Simulation summary

| crystal | symmetry | system | functional | remark | result | experiment |
|---|---|---|---|---|---|---|
| Ti3Ga | - | slab model of the (111) surface, about 9 Å thick | r2SCAN meta-GGA | - | electron work function 4.30 eV | - |
| Cr2ZnC(11-20) surface | R-3m, No. 166 | 8.4 Å film | N12 | doubtful: it includes the strain energy of another functional's geometry | surface energy per unit area 3.10 J/m2 | - |
| CsRbCdPb | Ama2, No. 40 | - | PET-OMat-S (machine-learned potential) | - | formation enthalpy -0.18 eV per atom | - |
| RhPtNi2Ge2 | P4mm, No. 99 | aluminum on the germanium site (next to 4 Ni, 4 Pt and 1 Rh), 12.5% Al | r2SCAN meta-GGA | - | lattice constant a 3.575 angstrom; unit-cell parameter c 6.205 angstrom; average distance from the dopant site to its 9 nearest neighbors 2.479 angstrom; per-atom volume change ΔV/V_0 -0.239 % | - |
| Pt3SeTe5 | P31m, No. 157 | neutral tellurium on the platinum site, 27-atom cell | SOGGA | doubtful: it relaxed to a cell whose proportions differ from the given one's by over 8% | DOS near E_F (about ±0.4 eV) 0.419 states/eV per atom | - |
| Pd2Au4In3 | - | slab model of the (001) surface, about 8 Å thick (on the ordered crystal's own axes), with Ag for the outermost In | WC | - | electron work function 4.70 eV | - |
| Ru3Pt3Ag4Cu4 | P-1, No. 2 | - | r2SCAN meta-GGA | - | average volume per atom 14.5 Å³ per atom | - |
| beta-GaSe | P63/mmc | Cr substituting for Ga, 1 in 16 | HSE06+D3(BJ) | doubtful | calculated width of the largest electronic gap close to E_F 0.605 eV; net spin magnetisation per cell 3 Bohr magnetons; largest atomic spin magnetic moment 3.481 Bohr magnetons | undoped GaSe (P63/mmc): band gap = 2.0 eV |
| Cu3Ga | Pm-3m, No. 221 | - | HISS | - | calculated energy band gap 0.00 eV | - |
| 1T-SiTe2 | P-3m1 | Na substituting for Si, 1 in 9 | r²SCAN+rVV10 | - | DOS near E_F (about ±0.4 eV) 0.428 states/eV per atom | - |
| BaCa2Mg(1 1 0) surface | P4/mmm, No. 123 | 5.5 Å film | PET-OMAD-S (machine-learned potential) | - | surface energy per unit area 0.37 J/m2 | - |
| Cs2KNa3I6 | Cm, No. 8 | - | HSE06 hybrid DFT | - | calculated energy band gap 4.53 eV | - |